First-principles data

r²SCAN gives MnCoGa in P3m1 (remark: the magnetic order is undecided) a maximum atomic magnetic moment μ_max of 3.29 μB, a spontaneous magnetization of 0.33 T, an unsigned degree of spin polarisation at EF of 63 % and a FM stabilisation energy against the most favourable competing order of -17 meV per magnetic atom.
HSE predicts that Ga4V2O9 in C2/m, No. 12 has a maximum atomic magnetic moment μ_max of 1.52 μB, a spontaneous magnetization of 0.00 T and a FM stabilisation energy against the most favourable competing order of -13 meV per magnetic atom.
r²SCAN gives Sc3TiO6 in Ia-3 (remark: the magnetic order is undecided) a maximum atomic magnetic moment μ_max of 0.67 μB, a spontaneous magnetization of 0.10 T and a FM stabilisation energy against the most favourable competing order of 1 meV per magnetic atom.
r²SCAN predicts that Fe2Ni5Ga in P4/mmm has a maximum atomic magnetic moment μ_max of 3.04 μB, a spontaneous magnetization of 1.08 T, an unsigned degree of spin polarisation at EF of 51 % and a FM stabilisation energy against the most favourable competing order of 17 meV per magnetic atom.
r²SCAN predicts that Mo6Co7 in R-3m (remark: the magnetic order is undecided) has a maximum atomic magnetic moment μ_max of 1.91 μB, a spontaneous magnetization of 0.82 T, an unsigned degree of spin polarisation at EF of 14 % and a FM stabilisation energy against the most favourable competing order of 3 meV per magnetic atom.
r2SCAN+U predicts that eskolaite (chromia) has a maximum atomic magnetic moment μ_max of 2.40 μB, a spontaneous magnetization of 0.00 T and a FM stabilisation energy against the most favourable competing order of -46 meV per magnetic atom. As measured, it has an ordered moment of 2.48 μB (for Cr, spherical neutron polarimetry).
r²SCAN gives Ti3PdZn2 in P4mm, No. 99 (remark: the magnetic order is undecided) a maximum atomic magnetic moment μ_max of 0.17 μB, a spontaneous magnetization of 0.03 T, an unsigned degree of spin polarisation at EF of 4 % and a FM stabilisation energy against the most favourable competing order of 0.0 meV per magnetic atom.
r²SCAN gives V4Al5 in C2/m a maximum atomic magnetic moment μ_max of 1.61 μB, a spontaneous magnetization of 0.00 T and an unsigned degree of spin polarisation at EF of 0.00 %.
r²SCAN predicts that Ni2HTeO6 in P1, No. 1 has a maximum atomic magnetic moment μ_max of 1.65 μB, a spontaneous magnetization of 0.00 T and a FM stabilisation energy against the most favourable competing order of -4 meV per magnetic atom.
r²SCAN gives triclinic copper tungstate in P-1, No. 2 a maximum atomic magnetic moment μ_max of 0.68 μB, a spontaneous magnetization of 0.00 T and a FM stabilisation energy against the most favourable competing order of -15 meV per magnetic atom. As measured, it has an ordered moment of 0.67 μB (for Cu).
r²SCAN gives Na5Np3O12 in P-62m, No. 189 (remark: the magnetic order is undecided) a maximum atomic magnetic moment μ_max of 0.62 μB, a spontaneous magnetization of 0.00 T, an unsigned degree of spin polarisation at EF of 0.00 % and a FM stabilisation energy against the most favourable competing order of -1 meV per magnetic atom.
r2SCAN+rVV10 gives NiIn31Sn16Se16 in P2, No. 3 (remark: the magnetic order is undecided) a maximum atomic magnetic moment μ_max of 0.79 μB, a spontaneous magnetization of 0.00 T and a FM stabilisation energy against the most favourable competing order of -2 meV per magnetic atom.